{"formula": "tetragonal Hf₆Ga₂Si (hafnium gallium silicide)", "sg": "P4/mmm", "xc": "DFT (LDA)", "density of states within about 0.2 eV of the Fermi level [states/eV per atom]": 1.003}
{"formula": "orthorhombic Y₂Ni₂Zn intermetallic", "sg": "Immm", "case": "+1.5% shear strain between [100] and [010]", "xc": "DFT-PBEsol", "density of states within about 0.2 eV of the Fermi level [states/eV per atom]": 0.684, "energy relative to the unstrained cell [meV/atom]": 0.668, "shear stress [GPa]": 0.790}
{"formula": "tetragonal WRuCu intermetallic", "sg": "I4mm", "xc": "vdW-DF-cx", "density of states within about 0.2 eV of the Fermi level [states/eV per atom]": 0.958, "mean Fermi velocity [10⁵ m/s]": 2.172}
{"formula": "Ti6NiAl", "sg": "Pm-3", "case": "+0.5% biaxial strain in the (001) plane", "xc": "optPBE-vdW", "density of states within about 0.2 eV of the Fermi level [states/eV per atom]": 1.449, "energy relative to the unstrained cell [meV/atom]": 0.312, "mean in-plane stress, positive in tension [GPa]": 0.971}
{"formula": "tetragonal PtTi₄Al₅ intermetallic", "sg": "P4/m", "case": "+2.4% uniaxial strain along [001], other dimensions held", "xc": "DFT-r2SCAN", "density of states within about 0.2 eV of the Fermi level [states/eV per atom]": 0.549, "energy relative to the unstrained cell [meV/atom]": 4.235, "uniaxial stress, positive in tension [GPa]": 3.859}
{"formula": "trigonal Zr₃TiC₂Sn₂", "sg": "P3m1", "xc": "DFT-HSE06", "density of states within about 0.2 eV of the Fermi level [states/eV per atom]": 0.323, "shear modulus (Hill average) [GPa]": 89.44, "Young's modulus (Hill average) [GPa]": 221.6, "elastic constant C11 [GPa]": 244.6, "elastic constant C12 [GPa]": 72.22, "elastic constant C13 [GPa]": 96.54}
{"formula": "tetragonal Nb₃Si₂ (niobium silicide)", "sg": "P4/mbm", "xc": "N12", "density of states within about 0.2 eV of the Fermi level [states/eV per atom]": 0.701}
{"formula": "tetragonal Mn₅Si₂Al", "sg": "I4/mmm", "xc": "DFT-PBEsol", "density of states within about 0.2 eV of the Fermi level [states/eV per atom]": 1.113, "spin polarisation near the Fermi level [%]": -7.90, "shear modulus (Hill average) [GPa]": 102.7, "Young's modulus (Hill average) [GPa]": 263.5, "elastic constant C11 [GPa]": 366.2, "elastic constant C12 [GPa]": 38.67}
{"formula": "fluorite-type PtAl₂", "xc": "DFT-HSE06", "density of states within about 0.2 eV of the Fermi level [states/eV per atom]": 0.320, "mean Fermi velocity [10⁵ m/s]": 12.28}
{"formula": "Sc4SnSiS2", "sg": "I-4m2", "xc": "DFT-r2SCAN", "density of states within about 0.2 eV of the Fermi level [states/eV per atom]": 0.189, "shear modulus (Hill average) [GPa]": 49.42, "Young's modulus (Hill average) [GPa]": 123.6, "elastic constant C11 [GPa]": 187.2, "elastic constant C12 [GPa]": 30.27, "elastic constant C13 [GPa]": 28.65}
{"formula": "orthorhombic IrBiTe (iridium bismuth telluride)", "sg": "Pmn2₁", "xc": "DFT-HSE06", "density of states within about 0.2 eV of the Fermi level [states/eV per atom]": 0.064}
{"formula": "trigonal AuSnSb (gold tin antimonide)", "sg": "P3m1", "xc": "DFT-PBEsol", "density of states within about 0.2 eV of the Fermi level [states/eV per atom]": 0.437, "mean Fermi velocity [10⁵ m/s]": 11.14, "shear modulus (Hill average) [GPa]": 16.14, "Young's modulus (Hill average) [GPa]": 44.59, "Poisson's ratio (Hill average)": 0.382, "longitudinal speed of sound in a polycrystal [km/s]": 2.917}
{"formula": "tetragonal Hg₄Cu₃ intermetallic", "sg": "I4/mmm", "xc": "DFT (LDA)", "density of states within about 0.2 eV of the Fermi level [states/eV per atom]": 0.283}
{"formula": "hexagonal Hf₆NiGa₂ intermetallic", "sg": "P6̄2m", "case": "-1% uniaxial strain along [0001]", "xc": "DFT-r2SCAN", "density of states within about 0.2 eV of the Fermi level [states/eV per atom]": 0.911, "uniaxial stress, positive in tension [GPa]": -1.788}
{"formula": "Y4PtGa3", "sg": "Imm2", "case": "at 1.5 GPa", "xc": "DFT-r2SCAN", "density of states within about 0.2 eV of the Fermi level [states/eV per atom]": 0.612}
{"formula": "cubic SnFe₃ intermetallic", "sg": "Pm3̄m", "xc": "OFR2", "density of states within about 0.2 eV of the Fermi level [states/eV per atom]": 0.656, "mean Fermi velocity [10⁵ m/s]": 3.464, "spin polarisation near the Fermi level [%]": -9.17, "largest spin moment on one atom [μB]": 2.431, "experiment": "SnFe3 (P63/mmc): ordered moment = 2.2 μB (for Fe, saturation magnetisation)"}
{"formula": "tetragonal CaMg₂AgSi (calcium magnesium silver silicide)", "sg": "I4mm", "case": "on the lattice of BaMg2AgSi", "xc": "PBEsol+SOC", "density of states within about 0.2 eV of the Fermi level [states/eV per atom]": 0.427}
{"formula": "HfTiCu", "sg": "P4/nmm", "case": "-0.75% biaxial strain in the (110) plane", "xc": "DFT-r2SCAN", "density of states within about 0.2 eV of the Fermi level [states/eV per atom]": 0.510, "energy relative to the unstrained cell [meV/atom]": 1.238, "mean in-plane stress, positive in tension [GPa]": -1.421}
{"formula": "Co", "sg": "Im-3m", "xc": "r²SCAN+SOC", "density of states within about 0.2 eV of the Fermi level [states/eV per atom]": 0.961, "largest spin moment on one atom [μB]": 1.990, "largest orbital moment on one atom, in size [μB]": 0.068, "energy relative to the Pm-3n structure [meV/atom]": -88.51, "experiment": "Co (Im-3m): ordered moment = 1.7 μB (film, for Co)"}
{"formula": "Ti2MoAl3", "sg": "Cmmm", "xc": "vdW-DF-cx", "density of states within about 0.2 eV of the Fermi level [states/eV per atom]": 0.685}
{"formula": "trigonal La₂AsBr₂", "sg": "P3̄m1", "case": "on the lattice of La2PBr2", "xc": "rev-vdW-DF2", "density of states within about 0.2 eV of the Fermi level [states/eV per atom]": 0.350}
{"formula": "Fe5Ir", "sg": "Cmmm", "case": "at 7.5 GPa", "xc": "DFT (LDA)", "density of states within about 0.2 eV of the Fermi level [states/eV per atom]": 1.012, "spin polarisation near the Fermi level [%]": 18.03, "largest spin moment on one atom [μB]": 2.381}
{"formula": "LiRuSe3", "sg": "R-3", "xc": "DFT-HSE06", "density of states within about 0.2 eV of the Fermi level [states/eV per atom]": 0.501}
{"formula": "Tm2PdPtBi2", "sg": "P-4m2", "case": "on the lattice of Tm2PdPtSb2", "xc": "DFT-r2SCAN", "remark": "doubtful: the average over energy may be far from the value at the Fermi level itself, and can even change the other way", "density of states within about 0.2 eV of the Fermi level [states/eV per atom]": 1.085}
{"formula": "monoclinic Co₂AgNi₅ intermetallic", "sg": "P2", "xc": "DFT-PBEsol", "density of states within about 0.2 eV of the Fermi level [states/eV per atom]": 1.266, "spin polarisation near the Fermi level [%]": -73.15, "largest spin moment on one atom [μB]": 1.713}
{"formula": "tetragonal VBPO", "sg": "P4/nmm", "xc": "DFT-r2SCAN", "density of states within about 0.2 eV of the Fermi level [states/eV per atom]": 0.292, "spin polarisation near the Fermi level [%]": 78.93, "largest spin moment on one atom [μB]": 2.279}
{"formula": "orthorhombic TaSiC₂", "sg": "Pmm2", "xc": "rev-vdW-DF2", "density of states within about 0.2 eV of the Fermi level [states/eV per atom]": 0.342}
{"formula": "tetragonal ordered BaMg₀.₇₅Zn₀.₂₅", "sg": "P4/mmm", "xc": "r²SCAN+SOC", "density of states within about 0.2 eV of the Fermi level [states/eV per atom]": 0.806}
{"formula": "orthorhombic Cu₆GaSb (copper gallium antimonide)", "sg": "Pmm2", "case": "at 5 GPa", "xc": "DFT (LDA)", "density of states within about 0.2 eV of the Fermi level [states/eV per atom]": 0.262}
{"formula": "rhombohedral NiFe intermetallic", "sg": "R3̄m", "xc": "MS-B86bl", "density of states within about 0.2 eV of the Fermi level [states/eV per atom]": 0.915, "mean Fermi velocity [10⁵ m/s]": 3.601, "spin polarisation near the Fermi level [%]": -67.25, "largest spin moment on one atom [μB]": 2.725, "experiment": "Fe0.5Ni0.5 (alloy, Fm-3m): ordered moment = 2.6 μB (for Fe, neutron diffraction and magnetometry)"}
{"formula": "Rh6Pt", "sg": "C2/m", "case": "+1.6% uniaxial strain along [010]", "xc": "DFT-r2SCAN", "density of states within about 0.2 eV of the Fermi level [states/eV per atom]": 1.364, "energy relative to the unstrained cell [meV/atom]": 3.360, "uniaxial stress, positive in tension [GPa]": 4.770}
{"formula": "cubic WInCl₆ (tungsten indium chloride)", "sg": "F4̄3m", "xc": "revTPSS", "density of states within about 0.2 eV of the Fermi level [states/eV per atom]": 1.064}